| Formula | Symmetry | Method | Remark | Result | measured |
|---|---|---|---|---|---|
| Ag2CuMnO4 | P2/m | r2SCAN+U | - | maximum atomic magnetic moment μ_max 2.68 μ_B; saturation magnetisation μ_0M_s 0.00 T; FM stabilisation energy against the most favourable competing order -43 meV per magnetic atom | - |
| NiSnO3 | R-3 | r2SCAN+U | - | maximum atomic magnetic moment μ_max 1.71 μ_B; saturation magnetisation μ_0M_s 0.00 T; FM stabilisation energy against the most favourable competing order -2 meV per magnetic atom | - |
| C2MgMnO6 | R-3 | r2SCAN+U | - | maximum atomic magnetic moment μ_max 4.32 μ_B; saturation magnetisation μ_0M_s 0.00 T; FM stabilisation energy against the most favourable competing order -1 meV per magnetic atom | - |
| AuBi4Gd2 | P-4m2 | r2SCAN+rVV10 | - | maximum atomic magnetic moment μ_max 7.11 μ_B; saturation magnetisation μ_0M_s 0.00 T; absolute DOS spin polarization at EF 0.00 %; FM stabilisation energy against the most favourable competing order -16 meV per magnetic atom | - |
| Mn2Pd7Sn3 | I4/mmm | r2SCAN meta-GGA | - | maximum atomic magnetic moment μ_max 4.20 μ_B; saturation magnetisation μ_0M_s 0.54 T; absolute DOS spin polarization at EF 2 %; FM stabilisation energy against the most favourable competing order 4 meV per magnetic atom | - |
| Cs2VAs2 | Ibam | r2SCAN+rVV10 | the magnetic order is undecided | maximum atomic magnetic moment μ_max 1.33 μ_B; saturation magnetisation μ_0M_s 0.00 T; FM stabilisation energy against the most favourable competing order -1 meV per magnetic atom | - |
| O4SnV | I4_1md | r2SCAN meta-GGA | - | maximum atomic magnetic moment μ_max 0.82 μ_B; saturation magnetisation μ_0M_s 0.00 T; FM stabilisation energy against the most favourable competing order -2 meV per magnetic atom | - |
| ε-FeO(OH) | Pmn21 | r2SCAN+U | - | maximum atomic magnetic moment μ_max 3.91 μ_B; saturation magnetisation μ_0M_s 0.00 T; FM stabilisation energy against the most favourable competing order -192 meV per magnetic atom | FeO(OH) (α (goethite), Pnma): ordered moment = 4 μB (for Fe); FeO(OH) (goethite, Pnma): saturation magnetisation = 0.0025 T (weak moment from uncompensated spins at vacancies) |
| CrMg2Nb2O8 | C2/c | r2SCANh | - | maximum atomic magnetic moment μ_max 3.04 μ_B; saturation magnetisation μ_0M_s 0.00 T; FM stabilisation energy against the most favourable competing order -19 meV per magnetic atom | - |
| Sm2Cr2Fe15 | R-3m | r2SCAN meta-GGA | 4f moments left out | maximum atomic magnetic moment μ_max 2.83 μ_B; saturation magnetisation μ_0M_s 1.59 T; absolute DOS spin polarization at EF 35 % | - |
| Ge6Mn6Zr | P6/mmm | r2SCAN meta-GGA | - | maximum atomic magnetic moment μ_max 2.44 μ_B; saturation magnetisation μ_0M_s 0.00 T; absolute DOS spin polarization at EF 0.00 %; FM stabilisation energy against the most favourable competing order -11 meV per magnetic atom | ordered moment = 2.15 μB (for Mn, 2 K, neutron powder diffraction) |
| MnRh4In3 | P4/mmm | r2SCAN meta-GGA | - | maximum atomic magnetic moment μ_max 4.12 μ_B; saturation magnetisation μ_0M_s 0.43 T; absolute DOS spin polarization at EF 1 %; FM stabilisation energy against the most favourable competing order 27 meV per magnetic atom | - |